## Bi2TeSe in P3m1
GFN1-xTB (tight binding) results
polycrystalline shear modulus in the Voigt-Reuss-Hill approximation: 22.68 GPa
polycrystalline Young's modulus (Hill): 61.69 GPa
elastic stiffness constant C11: 112.9 GPa
elastic stiffness constant C12: 42.49 GPa
elastic stiffness constant C13: 65.52 GPa
elastic stiffness constant C33: 87.92 GPa

## B1 Ga1 Sb1 Ti6 in P-6, No. 174
PBE results
N(E) within ~0.2 eV of E_F: 0.683 states/eV per atom

## Ta3AlC2 MAX phase, -1% uniaxial strain along [0001]
PET-MAD-S 1.6 (machine-learned potential) results
volume per atom: 13.1 A^3/atom
experiment: unstrained Ta3AlC2 (P63/mmc): volume 13.32 Å³/atom (293 K, diffraction)

## ScAlGa2O6 in Cm
PBEsol results
remark: doubtful
harmonic mean of the directional hole effective masses: 2.265 m_e